Calculated properties

When L21 TiRu2Sn is calculated with HSEsol, the calculated Eg is 0.65 eV.
When LaCu2Ga3 (space group P6/mmm) (+1.6% biaxial strain in the (10-10) plane) is calculated with hybrid DFT (HSE06), the calculated Eg is 0.00 eV.
In the lab, unstrained Cd1 Ga4 Sb4 Te1 (alloy, F-43m) shows a band gap of 0.8 eV (300 K, handbook value). When Cd1 Ga4 Sb4 Te1 (space group R3m, No. 160) (cell parameters taken from CdGa4Sb4Se) is calculated with r2SCANh, the calculated Eg is 0.94 eV.
When CsAgSnCl6 (space group P312) (+4.5% shear strain between [11-20] and [1-100]) is calculated with evGW0@r2SCAN, the calculated Eg is 4.98 eV.
We ran B1WC on In5GaSe3S3 (space group P3m1) (+2.25% biaxial strain in the (0001) plane, other dimensions held) and found that its calculated Eg is 1.04 eV.
We ran Hartree-Fock+SOC on Mg2GaBiO6 (space group R3) and found that its calculated Eg is 11.51 eV.
We ran DFT (r2SCAN) on Al5 As2 P1 Sb2 (space group R3m, No. 160) and found that its calculated Eg is 0.95 eV.
We ran r2SCAN+D3(BJ) on ordered Ba0.5Ca0.5N2 (space group C2, No. 5) (-3% isotropic strain within the (001) plane) and found that its calculated Eg is 0.00 eV.